Task: estimate the r2SCAN meta-GGA result for PtCoO2 [R-3m] (-1.5% uniaxial strain along [11-20]).
Answer: V/N 10.2 Å^3/atom

Q: What does PBE+D3(BJ) give for selenium (Se) [P3121, No. 152] ((0001) biaxial strain, ε = -2.25%)?
A: The V/N is 23.7 Å^3/atom.
As measured, unstrained Se (P3121) has a volume of 26.10 Å³/atom (diffraction).

Task: estimate the r2SCAN meta-GGA result for TiMoN2 [P4/mmm, No. 123].
Answer: V/N 9.8 Å^3/atom

Task: estimate the PBE+D3(BJ) result for AuInAsCl [P3m1, No. 156].
Answer: V/N 29.1 Å^3/atom

Q: What does GFN1-xTB (tight binding) give for InGaAl4P6 [C222, No. 21] (uniaxial strain ε = -1.5% along [010])?
A: The V/N is 22.2 Å^3/atom.

Q: What does GGA-PBEsol give for HfSn3Se8 [Cmmm]?
A: The V/N is 25.2 Å^3/atom.

Q: What does PET-OMat-S (machine-learned potential) give for SrPbSnTiO6 [I-4] (-1.5% biaxial strain in the (100) plane)?
A: The V/N is 12.9 Å^3/atom.

Q: What does PET-OMat-S (machine-learned potential) give for Mg2AsI [P3m1, No. 156] ((10-10) biaxial strain, ε = -2.25%)?
A: The V/N is 26.4 Å^3/atom.